First-principles data

trigonal Mo2ReS8W (space group P3m1), +2.4% biaxial strain in the (0001) plane | PBE+D3(BJ) | a 3.224 angstrom | unit-cell parameter c 23.78 angstrom | D_calc 6.349 g cm⁻³ | mean distance to the closest neighbouring atom 2.411 angstrom | d_min(Mo–first shell) 2.416 angstrom | longest center-to-vertex distance in the Mo coordination polyhedron 2.416 angstrom
Co6Nb7 μ phase, +1.5% biaxial strain in the (0001) plane | GGA-PBE | a 5.046 angstrom | unit-cell parameter c 25.75 angstrom | D_calc 8.810 g cm⁻³ | mean distance to the closest neighbouring atom 2.550 angstrom | d_min(Co–first shell) 2.458 angstrom | longest center-to-vertex distance in the Co coordination polyhedron 3.041 angstrom
alpha-cristobalite SiO2 (space group P41212) | GGA-PBEsol | a 5.047 angstrom | unit-cell parameter c 7.038 angstrom | D_calc 2.226 g cm⁻³ | mean distance to the closest neighbouring atom 1.620 angstrom | d_min(O–first shell) 1.620 angstrom | longest center-to-vertex distance in the O coordination polyhedron 1.620 angstrom [experiment: a = 4.97, c = 6.94 Å (low-cristobalite), density 2.3 g/cm³ (cristobalite, listed as specific gravity)]
rhombohedral N7Nb2Ta2Ti3 (space group R3m), at 3 GPa | GGA-PBE | a 3.049 angstrom | unit-cell parameter c 53.20 angstrom | D_calc 9.183 g cm⁻³ | mean distance to the closest neighbouring atom 2.152 angstrom | d_min(Nb–first shell) 2.191 angstrom | longest center-to-vertex distance in the Nb coordination polyhedron 2.234 angstrom
orthorhombic AlGaMnO4 (space group Imma) | PBE+U | a 5.851 angstrom | lattice parameter b 6.067 angstrom | unit-cell parameter c 8.414 angstrom
SiSe2 (space group Ibam) | PBE+D3(BJ) | a 5.858 angstrom | lattice parameter b 9.462 angstrom | unit-cell parameter c 5.838 angstrom | D_calc 3.818 g cm⁻³ | mean distance to the closest neighbouring atom 2.297 angstrom | d_min(Si–first shell) 2.297 angstrom [experiment: a = 5.76, b = 6.03, c = 9.76 Å (diffraction, on the paper's own axes), density 3.65 g/cm³]
rhombohedral scandium aluminate (ScAlO3) (space group R32) | GGA-PBE | a 5.105 angstrom | unit-cell parameter c 13.70 angstrom | D_calc 3.864 g cm⁻³ | mean distance to the closest neighbouring atom 1.971 angstrom [experiment: ScAlO3 (perovskite, Pnma): density 4.28 g/cm³]
rhombohedral AsMn2O6Sb (space group R3m) | GGA-PBE | a 5.591 angstrom | unit-cell parameter c 14.62 angstrom | D_calc 5.066 g cm⁻³ | mean distance to the closest neighbouring atom 1.926 angstrom | d_min(As–first shell) 1.867 angstrom | longest center-to-vertex distance in the As coordination polyhedron 1.867 angstrom
monoclinic Ge4STe3 (space group Pm) | rev-vdW-DF2 | a 4.319 angstrom | lattice parameter b 4.115 angstrom | unit-cell parameter c 11.93 angstrom | D_calc 5.537 g cm⁻³ | mean distance to the closest neighbouring atom 2.713 angstrom | ∠(a, c) of the conventional cell 93.97 deg
orthorhombic NbRh (space group Pmma), -1% uniaxial strain along [010] | r²SCAN | a 4.595 angstrom | lattice parameter b 2.784 angstrom | unit-cell parameter c 4.896 angstrom | D_calc 10.38 g cm⁻³ | mean distance to the closest neighbouring atom 2.743 angstrom | d_min(Nb–first shell) 2.743 angstrom [experiment: NbRh (Pmma): a = 4.51, b = 2.813, c = 4.808 Å (diffraction, on the paper's own axes)]
Ge2N2O (space group Cmc21), +3% uniaxial strain along [010] | GGA-PBEsol | a 9.307 angstrom | lattice parameter b 5.969 angstrom | unit-cell parameter c 5.134 angstrom | D_calc 4.408 g cm⁻³ | longest center-to-vertex distance in the N coordination polyhedron 1.856 angstrom | average strain perpendicular to the loading direction -0.448 % [experiment: Ge2N2O (Cmc21): a = 9.312, b = 5.755, c = 5.105 Å (time-of-flight neutron diffraction, on the paper's own axes)]
trigonal AsIn2P (space group P3m1), +1% biaxial strain in the (0001) plane | r²SCAN | a 4.290 angstrom | unit-cell parameter c 20.69 angstrom | D_calc 5.070 g cm⁻³ | mean distance to the closest neighbouring atom 2.593 angstrom | d_min(In–first shell) 2.561 angstrom | longest center-to-vertex distance in the In coordination polyhedron 2.643 angstrom
Al2NP (space group P3m1), +1% biaxial strain in the (11-20) plane | GGA-PBE | a 3.506 angstrom | unit-cell parameter c 5.850 angstrom | D_calc 2.662 g cm⁻³ | mean distance to the closest neighbouring atom 2.041 angstrom | d_min(Al–first shell) 1.917 angstrom | longest center-to-vertex distance in the Al coordination polyhedron 2.098 angstrom
orthorhombic AgCoGd4O8 (space group Cmmm) | PBE+U | a 5.513 angstrom | lattice parameter b 12.38 angstrom | unit-cell parameter c 5.588 angstrom
CaFeV3O10 (space group P-1) | PBE+U | a 6.144 angstrom | lattice parameter b 7.330 angstrom | unit-cell parameter c 9.335 angstrom
tetragonal BaO9Ru3Sr2 (space group P4/mmm) | GGA-PBE | a 3.994 angstrom | unit-cell parameter c 11.96 angstrom | D_calc 6.612 g cm⁻³ | mean distance to the closest neighbouring atom 2.151 angstrom | d_min(Ba–first shell) 2.824 angstrom | longest center-to-vertex distance in the Ba coordination polyhedron 2.887 angstrom